{"compound": "CuAu-ordered CuInS2", "space_group": "P-4m2", "system": "+3% biaxial strain in the (100) plane, other dimensions held", "method": "r2SCAN", "ΔE vs. the undeformed cell [meV/atom]": 18.98, "average in-plane stress (tensile positive) [GPa]": 4.466}
{"compound": "TiNiCuAl", "space_group": "F-43m, no. 216", "method": "r2SCAN", "DOS near EF (about ±0.2 eV) [states/eV per atom]": 0.481, "average electron speed at the Fermi level [10⁵ m/s]": 3.301}
{"compound": "Fr5CuO2Se", "space_group": "P4/mmm", "method": "r2SCAN", "formation energy [eV/atom]": -1.1}
{"compound": "VSn3", "space_group": "I4/mmm, no. 139", "method": "r2SCAN", "formation energy [eV/atom]": 0.3}
{"compound": "TiCu3In2", "space_group": "P4/mmm", "method": "PBEsol", "magnetization M [μB per atom]": 0.1}
{"compound": "BaBe2P2", "space_group": "I4/mmm, no. 139", "method": "HSE06", "calculated Eg [eV]": 0.9}
{"compound": "NaBrF2", "space_group": "P63/mmc, no. 194", "method": "GW (G₀W₀@r2SCAN)", "calculated lowest direct band-gap energy E_dir [eV]": 5.615}
{"compound": "Mg2PAt", "space_group": "I-42d", "method": "r2SCAN", "min. optical phonon freq. at Γ (imag. as negative) [cm⁻¹]": 49.21, "mean high-frequency relative permittivity": 5.189, "n∞ (orientational average)": 2.278, "birefringence Δn (ne − no)": -0.045}
{"compound": "NbSiSb", "space_group": "P4/nmm, no. 129", "method": "r2SCAN", "calculated Eg [eV]": 0.0}
{"compound": "HfSi5C6", "space_group": "R3, no. 146", "system": "-3% (0001) biaxial strain", "method": "r2SCAN", "relative change in the (0001) interplanar spacing [%]": 1.877}
{"compound": "Ta2NbPt", "space_group": "Fm-3m, no. 225", "method": "LDA", "DOS near EF (about ±0.2 eV) [states/eV per atom]": 0.982, "average electron speed at the Fermi level [10⁵ m/s]": 3.581, "shear modulus (VRH average) [GPa]": 91.03, "VRH-averaged elastic modulus E [GPa]": 243.1, "elastic stiffness coefficient c11 [GPa]": 339.2, "elastic stiffness coefficient c12 [GPa]": 198.9}
{"compound": "Sr2CdSi", "space_group": "Amm2, no. 38", "method": "LDA", "DOS near EF (about ±0.2 eV) [states/eV per atom]": 0.743, "average electron speed at the Fermi level [10⁵ m/s]": 2.156}
{"compound": "Co2CrS4", "space_group": "P-42m, no. 111", "method": "HSE06", "remark": "doubtful", "maximum local spin moment [Bohr magnetons]": 2.275}
{"compound": "KNa2Au3SbP", "space_group": "R3m", "system": "+1.6% biaxial strain in the (0001) plane, other dimensions held", "method": "SOGGA11-X", "calculated Eg [eV]": 2.3}
{"compound": "ZrTiS2Se2", "space_group": "P3m1, no. 156", "method": "LDA", "calculated Eg [eV]": 0.0}
{"compound": "TiMoSSe3", "space_group": "P3m1, no. 156", "system": "+1.6% (0001) biaxial strain", "method": "PBEsol+DMFT", "largest persistent d-electron local moment in the paramagnet [Bohr magnetons]": 0.097, "maximum equal-time d-shell moment [Bohr magnetons]": 1.773, "quasiparticle mass enhancement": 1.113}
{"compound": "AgCuAl2", "space_group": "I-4m2, no. 119", "method": "GAM", "min. optical phonon freq. at Γ (imag. as negative) [cm⁻¹]": 145.7}
{"compound": "Ag2CrO2", "space_group": "P-3m1, no. 164", "method": "BLYP", "remark": "without LO-TO splitting", "maximum zone-center phonon frequency (no LO-TO splitting) [cm⁻¹]": 533}
{"compound": "Mo3B4", "space_group": "Immm, no. 71", "method": "r2SCAN-L", "DOS near EF (about ±0.2 eV) [states/eV per atom]": 0.446}
{"compound": "Rb4SiCN4", "space_group": "C2/m", "method": "PET-MAD-S 1.6 (machine-learned potential)", "formation energy [eV/atom]": -0.4}
{"compound": "NbRhSn", "space_group": "F-43m", "system": "+0.75% uniaxial strain along [111]", "method": "r2SCAN", "cell volume per atom [Å³/atom]": 20, "lab value": "unstrained NbRhSn (F-43m): volume 19.21 Å³/atom (diffraction)"}
{"compound": "CaCuBN", "space_group": "P4/nmm, no. 129", "method": "PET-OMAD-S (machine-learned potential)", "shear modulus (VRH average) [GPa]": 57.00, "VRH-averaged elastic modulus E [GPa]": 147.5, "elastic stiffness coefficient c11 [GPa]": 169.8, "elastic stiffness coefficient c12 [GPa]": 110.4, "elastic stiffness coefficient c13 [GPa]": 75.26, "elastic stiffness coefficient c33 [GPa]": 212.5}
{"compound": "Mg2Mn2SeTe3", "space_group": "P-4m2", "method": "PBEsol", "remark": "not the ground state", "elastic stiffness coefficient c44 [GPa]": 15.36, "maximum local spin moment [Bohr magnetons]": 4.362, "Poisson's ratio (Voigt–Reuss–Hill average)": 0.377, "speed of sound (longitudinal, polycrystalline) [km/s]": 3.683, "isotropic aggregate VS [km/s]": 1.637, "Debye temperature from elastic constants [K]": 176.5}
{"compound": "Mg4ZnS5", "space_group": "R3m", "system": "on the lattice of Mg4ZnSe5", "method": "r2SCAN", "remark": "without LO-TO splitting", "maximum zone-center phonon frequency (no LO-TO splitting) [cm⁻¹]": 357}
{"compound": "Ta7Ir", "space_group": "I4/mmm", "method": "HSE06", "bulk modulus B [GPa]": 229}
{"compound": "In4AlP4Sb", "space_group": "Imm2, no. 44", "system": "under uniaxial strain of +1.5% in the [010] direction", "method": "LDA", "cell volume per atom [Å³/atom]": 26}
{"compound": "BaAcGaO4", "space_group": "I4mm, no. 107", "method": "r2SCAN+D3(BJ)", "cell volume per atom [Å³/atom]": 14}
{"compound": "lanthanum disilicide", "space_group": "P6/mmm, no. 191", "method": "r2SCAN-L", "calculated Eg [eV]": 0.0, "lab value": "LaSi2 (I41/amd): band gap 0 eV (a metal, no gap)"}
{"compound": "In2Ga3P3TeSe2", "space_group": "Pmm2, no. 25", "method": "r2SCAN", "calculated density [g/cm^3]": 4.875, "average nearest-neighbor distance ⟨dNN⟩ [angstrom]": 2.449, "lattice parameter a [angstrom]": 3.973, "unit cell dimension b [angstrom]": 12.57, "length of lattice vector c [angstrom]": 5.573, "average distance between Se and its 2 nearest neighbours [angstrom]": 2.534}
{"compound": "La2Pd2PBiO2", "space_group": "P4mm", "method": "AM05", "DOS near EF (about ±0.2 eV) [states/eV per atom]": 0.483}
{"compound": "CuAu-ordered AgInSe2", "space_group": "P-4m2", "method": "r2SCAN", "cell volume per atom [Å³/atom]": 28, "lab value": "AgInSe2 (I-42d): volume 27.27 Å³/atom (diffraction)"}
{"compound": "InGa2Al3P6", "space_group": "P3m1, no. 156", "method": "PET-OMAD-S (machine-learned potential)", "remark": "without LO-TO splitting", "maximum zone-center phonon frequency (no LO-TO splitting) [cm⁻¹]": 451}